When Y<sub>2</sub>ScN<sub>3</sub>(11-20) surface [P-3m1] (8.4 Å slab) is calculated with SOGGA, the electron affinity is 2.62 eV. When AgAlO<sub>2</sub>(110) surface [I-42d] (7.0 Å slab) is calculated with BLYP, the ionization potential is 5.64 eV. We ran MGGAC on the (001) surface of LaTiO3 [C2/m] (5.8 Å film) and found that its ionization potential is 2.89 eV. We ran HSE06 on HfZr<sub>2</sub>N(010) surface [Immm] (4.4 Å slab) (remark: doubtful: it includes the strain energy of another functional's geometry) and found that its surface energy is 1.71 J/m². When Mo on the Ta site (site 2 of 3) in Ti<sub>3</sub>Ta<sub>3</sub>V<sub>2</sub>C<sub>4</sub> [P3m1] (1/12 substitution) is calculated with PBEsol, the substitution energy is 1.15 eV. When Al on the Cd site (site 2 of 2) in MgCd<sub>2</sub>Hg<sub>4</sub>Te<sub>7</sub> [P1] (1/4 substitution) is calculated with r2SCAN+SOC (remark: doubtful: it includes the strain energy of another functional's geometry), the substitution energy is 0.66 eV. We ran r²SCAN on Cu<sub>2</sub>HgSnSe<sub>2</sub>S<sub>2</sub> [Fmm2] and found that its density is 6.037 g/cm³, its mean distance to the nearest neighbour is 2.391 Å, its lattice constant a is 8.089 Å, its lattice constant b is 8.099 Å, its lattice constant c is 11.23 Å and its mean distance from Se to its 4 nearest neighbours is 2.523 Å. When SbGaS2Te [Cc] is calculated with HSE12, the calculated widest gap near the Fermi level is 1.951 eV and the calculated gap between filled and empty levels is 1.951 eV. We ran PBEsol on the (100) surface of SrCaTi2O6 [I-42m] (8.1 Å film) and found that its calculated smallest direct gap is 2.473 eV. We ran HISS on SrHN(110) surface [I4mm] (13.2 Å slab) (remark: doubtful: it includes the strain energy of another functional's geometry) and found that its surface energy is 0.23 J/m². We ran BEEF-vdW on a neutral Si-site vacancy (site 3 of 3) in Co<sub>2</sub>Ni<sub>2</sub>Si<sub>3</sub>Ge<sub>5</sub> [Cm] (vs. pure elements, 36 atoms/cell) (remark: doubtful: it includes the strain energy of another functional's geometry) and found that its formation energy is 1.40 eV. We ran HISS on Sn on the Al site (4-fold site) in Sr<sub>3</sub>Pd<sub>2</sub>Al<sub>9</sub> [Immm] (with 3.7% tin) (remark: doubtful: the cells may differ in a second way, such as a distortion that only some of them made, so their differences needn't come from the stated change) and found that its density of states within about 0.4 eV of the Fermi level is 0.284 states/eV per atom. We ran LDA on Rh<sub>2</sub>Pt(100) surface [Pnma] (10.8 Å slab) and found that its density of states within about 0.2 eV of the Fermi level is 1.796 states/eV per atom. In experiments on Co (P63/mmc), the ordered moment is 1.72 μB (for Co, 0 K, neutron diffraction). We ran LDA on hcp Co [P63/mmc] and found that its density of states within about 0.4 eV of the Fermi level is 1.189 states/eV per atom, its spin polarisation near the Fermi level is -29.61 % and its largest spin moment on one atom is 1.546 μB. When Ba<sub>6</sub>ScPbO<sub>2</sub> [Fm-3m] is calculated with N12, the transverse speed of sound in a polycrystal is 1.758 km/s and the elastic Debye temperature is 181.3 K. We ran SevenNet-0 (machine-learned potential) on LuAgTe<sub>2</sub>(101) surface [P-42<sub>1</sub>m] (7.7 Å slab) and found that its surface energy is 0.32 J/m². When Pd<sub>4</sub>Au<sub>2</sub>Cu<sub>5</sub>(100) surface [C2/m] (12.8 Å slab) is calculated with r2SCAN+SOC (remark: doubtful: it includes the strain energy of another functional's geometry), the surface energy is 1.69 J/m². When InAlBi<sub>2</sub>(110) surface [I-42d] (9.3 Å slab) is calculated with r²SCAN, the calculated smallest direct gap is 0.708 eV. We ran r2SCAN+SOC on Cd on the Mo site (10-fold site) in MoAl<sub>4</sub> [Cm] (1/6 substitution) (remark: doubtful: it includes the strain energy of another functional's geometry) and found that its substitution energy is 2.70 eV. Experimentally, InGa3N4 (alloy, P63mc) has a band gap of 2.55 eV (film, 105 nm, 295 K, optical transmission). When a neutral Ga-on-In antisite in InGa<sub>3</sub>N<sub>4</sub> [P-4m2] (cell size N<sub>atoms</sub> = 32) is calculated with PBEsol, the calculated widest gap near the Fermi level is 0.935 eV and the calculated gap between filled and empty levels is 0.935 eV. When a (010)-oriented film of Mg<sub>2</sub>BN<sub>2</sub>Br (thickness ≈ 10 Å, P substituted for the outermost B) is calculated with r²SCAN, the ionization potential is 4.94 eV. When CeCs₂I₆ [Fm-3m] is calculated with PBEsol, the formation energy is -1.57 eV per atom. When ZrRhAs [P-62m] is calculated with r²SCAN (remark: without LO-TO splitting), the highest zone-center phonon frequency is 254 cm⁻¹. When Sr3Zn2Sn2 [Immm] is calculated with PBEsol, the volume is 29.9 Å³ per atom. When a neutral As vacancy (site 1 of 5) in InGa2B2As5 [Cm] (30-atom cell) is calculated with r²SCAN (remark: doubtful), the largest spin moment on one atom is 0.427 μB. We ran r²SCAN on PtSeTe [C2/m] and found that its density of states within about 0.4 eV of the Fermi level is 0.310 states/eV per atom. When a neutral Au-site vacancy (site 4 of 7) in Au<sub>14</sub>CuGe [Amm2] (cell size N<sub>atoms</sub> = 32) is calculated with PBEsol, the density of states within about 0.4 eV of the Fermi level is 0.332 states/eV per atom. We ran PBEsol on a (10-10)-oriented film of Rb<sub>2</sub>LiCrI<sub>6</sub> (about 14 Å thick, orientation given in the ordered crystal's axes, with bromine in place of the outermost iodine) and found that its largest spin moment on one atom is 2.935 μB. We ran r2SCAN+SOC on a neutral Cu-on-Pd antisite in PtPdCu6 [P4/mmm] (32-atom cell, from the pure elements) (remark: doubtful: it includes the strain energy of another functional's geometry) and found that its formation energy is 0.38 eV. When a (100)-oriented film of KAgF<sub>5</sub> (about 13 Å thick, orientation given in the ordered crystal's axes, with bromine in place of the outermost fluorine) is calculated with PBEsol, the mean distance to the nearest neighbour is 2.104 Å, the height between the outermost atoms is 13.56 Å and the distance from a replaced site to the nearest atom of the rest of the film is 2.400 Å. We ran r2SCAN+D3(BJ)-ATM on Nb on the Ta site in K<sub>4</sub>Ta<sub>3</sub>BiO<sub>12</sub> [Im-3m] (1/6 substitution) and found that its substitution energy is 0.78 eV. We ran PBEsol on WOs2Ga [P4/mmm] and found that its density of states within about 0.4 eV of the Fermi level is 0.592 states/eV per atom.